Calculated properties

[DFT (PBEsol)] Ta2NbC3 [#187], ε_[0001] = -1%, uniaxial: atomic volume = 13 Å3/atom
[RPBE] Ti8Si5Ge3 [#12], (100)-plane biaxial strain: -3%, cell clamped out of plane (remark: doubtful: the average over energy may be far from the value at the Fermi level itself, and can even change the other way): DOS within ~0.4 eV of E_F = 0.532 states/eV per atom
[r2SCAN+SOC] LaTiAl4 [#191], ε_[11-20] = +3%, uniaxial: atomic volume = 20 Å3/atom
[GFN1-xTB (tight binding)] CuAu-I AlGaAs2, under biaxial strain of +1.5% in the (110) plane: ΔE vs. the undeformed cell = 2.520 meV/atom, average of the two in-plane principal stresses (tension taken as positive) = 1.149 GPa
[rev-vdW-DF2] Ge2SSe [#26]: formation energy per atom = -0.3 eV/atom
[DFT (PBEsol)] Sn2STe [#8], ε_[100] = -3%, uniaxial: ΔE vs. the undeformed cell = 4.285 meV/atom, stress along the uniaxial loading direction (positive for tension) = -1.661 GPa
[DFT (PBEsol)] Mo6InS8 [#148], (0001)-plane biaxial strain: -2.25%, cell clamped out of plane: mean NN distance = 2.393 Å, shortest In–neighbor distance in the first coordination shell = 2.574 Å, distance from In to its farthest first-shell neighbor = 2.574 Å
[PW91] PbGeSSe [#26], under biaxial strain of -1.5% in the (010) plane: m_h* (harmonic average over directions) = 1.579 m0
[DFT (r2SCAN)] NbPdGe [#129], lattice parameters set to VPdGe values: DOS within ~0.2 eV of E_F = 0.583 states/eV per atom
[DFT (LDA)] BaSrZr2O6 [Amm2], +2.4% uniaxial strain along [001]: m_h* (harmonic average over directions) = 1.425 m0
[PBE+rVV10L] HfTiMo2C4 [#12], -3% axial strain along [010] at fixed cross-section: DOS within ~0.2 eV of E_F = 0.276 states/eV per atom
[SevenNet-l3i5 (machine-learned potential)] Sn2GeSi5 [#6]: polycrystalline shear modulus in the Voigt-Reuss-Hill approximation = 31.12 GPa, E_VRH = 81.39 GPa, ν (Hill average) = 0.308, empirically predicted hardness H_V = 4.699 GPa, isotropic aggregate V_P = 5.386 km s⁻¹, aggregate shear-wave velocity V_S = 2.839 km s⁻¹
[PW91] Pb2HfTiO6 [#25]: formation energy per atom = -2.5 eV/atom
[rVV10] InGa3Se4 [P3m1] (remark: without LO-TO splitting): highest phonon wavenumber at q = 0 (without LO–TO splitting) = 281 cm^-1
[DFT (r2SCAN)] TiNbRu4Al2 [R-3m], +1% biaxial strain in the (0001) plane, other dimensions held: DOS within ~0.2 eV of E_F = 0.544 states/eV per atom, ΔE vs. the undeformed cell = 4.778 meV/atom, average of the two in-plane principal stresses (tension taken as positive) = 5.155 GPa
[rev-vdW-DF2] Sn2CGe [#156]: DOS within ~0.2 eV of E_F = 0.382 states/eV per atom
[rev-vdW-DF2] Sn4SSeTe6 [#156]: DOS within ~0.4 eV of E_F = 0.567 states/eV per atom
[PBE+D3(BJ)] InGaS2 [#160]: bulk elastic modulus = 31 GPa
[SevenNet-l3i5 (machine-learned potential)] ZnTiCS [#160]: lowest zone-centre optic mode frequency (negative when imaginary) = 88.37 cm^-1
[DFT (LDA)] WMoSi4 [#12], ε_[001] = +1.5%, uniaxial: DOS within ~0.2 eV of E_F = 0.089 states/eV per atom
[DFT (PBEsol)] rutile VO2 [P42/mnm]: atomic volume = 10 Å3/atom; vs experiment: volume = 9.77 Å³/atom (diffraction)
[PBE+D3(BJ)] Ga5Al3S8 [#156]: theoretical density = 3.333 g/cm^3, mean NN distance = 2.329 Å, lattice parameter a = 3.570 Å, cell length c = 30.96 Å, S-site bond length averaged over the 3 nearest neighbours = 2.329 Å
[DFT (r2SCAN)] InB4Sb5 [#8]: formation energy per atom = 0.4 eV/atom
[DFT (r2SCAN)] ZrTiSe4 [#10], (100)-plane biaxial strain: +1%, cell clamped out of plane (remark: doubtful): DOS within ~0.2 eV of E_F = 0.109 states/eV per atom
[PET-MAD-S 1.6 (machine-learned potential)] MgZnSe2 [#186]: lowest zone-centre optic mode frequency (negative when imaginary) = 37.92 cm^-1
[MACE-MPA-0 (machine-learned potential)] Ta2W2CN [#10], ε_[100] = -0.75%, uniaxial: atomic volume = 13 Å3/atom
[DFT (PBE)] CdZn2Te3 [#156]: atomic volume = 32 Å3/atom
[DFT (PBEsol)] Na3In2CoO6 [#12] (remark: doubtful): m_h* (harmonic average over directions) = 4.488 m0
[DFT (PBEsol)] zinc blende GaN [#216]: atomic volume = 11 Å3/atom; vs experiment: GaN (P63mc): volume = 11.52 Å³/atom (diffraction)
[DFT (PBE)] orthorhombic CaCl2 [Pnnm], +2.4% biaxial strain in the (010) plane, other dimensions held: total (electronic + ionic) dielectric constant = 8; vs experiment: unstrained CaCl2 (deformed rutile, Pnnm): static permittivity = 10.5
[PET-OMat-S (machine-learned potential)] NaCl-type InTe, external pressure of 6 GPa (remark: without LO-TO splitting): highest phonon wavenumber at q = 0 (without LO–TO splitting) = 103 cm^-1
[MACE-MPA-0 (machine-learned potential)] MnRu3Pt2Pd2 [#47] (remark: not the ground state): lowest zone-centre optic mode frequency (negative when imaginary) = 88.67 cm^-1